Simulation summary

Ga1 Na1 O4 Si1 [I-4, tetragonal] | LDA | V/N 12.8 Å3/atom
Au1 Ba1 Pt1 Zn2 [I4mm, tetragonal] | r²SCAN | V/N 21.9 Å3/atom
Fe1 Pd1 Pt1 Ta1 [I-4m2, tetragonal] | PBEsol | V/N 14.3 Å3/atom
Hg2 Se3 Te1 Zn2 [R3m, rhombohedral] | Stillinger-Weber (force field) | V/N 26.8 Å3/atom
Sr4CdS5 [I4/mmm] | HSE06 | V/N 26.1 Å3/atom
S1 Sn2 Te3 [P-3m1, trigonal] | r²SCAN+rVV10 | V/N 29.6 Å3/atom
Ir7 Rh2 [P-31m, trigonal] | r²SCAN+SOC | V/N 14.1 Å3/atom
As4 S8 Si1 [F-43m, cubic] | r²SCAN | V/N 22.2 Å3/atom
Ba2 Ca1 La1 Sb2 [P-4m2, tetragonal] | HSE06 | V/N 38.6 Å3/atom
Hf2ZrSe5Te [Cm] | r²SCAN+D3(BJ) | V/N 26.5 Å3/atom
Au1 Pd1 Zn1 [Cm, monoclinic], -1.5% (001) biaxial strain | r²SCAN | V/N 15.1 Å3/atom
Ag1 Al1 In1 Zr1 [Pmmm, orthorhombic] | MS-B86bl | V/N 19.2 Å3/atom
Au3 Fr1 S2 [P-3m1, trigonal] | PET-MAD-S 1.6 (machine-learned potential) | V/N 31.0 Å3/atom
In1 S2 Sc1 [R-3m, rhombohedral] | PBEsol | V/N 21.6 Å3/atom
ZnSe (zinc selenide) [Cmc2_1, orthorhombic] | r²SCAN | V/N 22.8 Å3/atom [expt.: ZnSe (F-43m): volume = 22.76 Å³/atom (diffraction)]
Bi2 La5 Lu1 O6 [Cm, monoclinic] | r²SCAN | V/N 21.8 Å3/atom
In1 Ru1 Sc2 [P4/mmm, tetragonal], pressure: 1 GPa | PBEsol | V/N 18.7 Å3/atom [expt.: In1 Ru1 Sc2 (P4/mmm) at ambient pressure: volume = 19.23 Å³/atom (293 K, diffraction)]
Ag3 Au1 In2 [Amm2, orthorhombic] | N12 | V/N 18.7 Å3/atom
Al1 Pd1 Ti1 [P-62m, hexagonal] | optB86b-vdW | V/N 15.4 Å3/atom
Si7 Sn1 [P-4m2, tetragonal] | rSCAN | V/N 21.7 Å3/atom
Be3 Hg1 Te4 [Amm2, orthorhombic] | PBEsol | V/N 25.1 Å3/atom
NbPt5 [P2/m] | PBEsol | V/N 15.3 Å3/atom
BaNb2O6 (barium metaniobate) [Pbam, orthorhombic] | AM05 | V/N 13.8 Å3/atom [expt.: BaNb2O6 (P21/c): volume = 13.86 Å³/atom (diffraction)]
Al3 Co1 Ru2 Ti3 [P-62m, hexagonal] | HSE06 | V/N 14.4 Å3/atom